First-principles data

formula	symmetry	functional	cell volume per atom [Å^3/atom]	measured
InGaS3	Cc	r2SCAN meta-GGA	25	-
CuAuTa2Se5	P21/m	r2SCAN+rVV10	21	-
K₂Co₃(P₂O₇)₂·2H₂O	P2₁/c	r2SCAN+U	12	-
AgAlO2	P6/mmm	r2SCAN meta-GGA	16	AgAlO2 (P63/mmc): volume = 11.09 Å³/atom (diffraction)
LiBe₂AlO₄	R-3m	r2SCANh	7	-
YTiO3	R-3	r2SCAN+U	13	YTiO3 (Pnma): volume = 11.47 Å³/atom (127 K, diffraction)
BiNbSbSe₆	P1	r2SCAN+rVV10	27	-
Cd₂PbAs₂	P-3m1	r2SCAN+rVV10	25	-
VN	P6₃/mmc	r2SCAN meta-GGA	8	VN (Fm-3m): volume = 8.79 Å³/atom (diffraction)
ZnIn₂GeN₄	Pc	r2SCAN meta-GGA	13	-
Eu₂Si	Pnma	r2SCAN meta-GGA	29	volume = 30.87 Å³/atom (diffraction)
Y₇Ge	Fm-3m	r2SCAN meta-GGA	30	-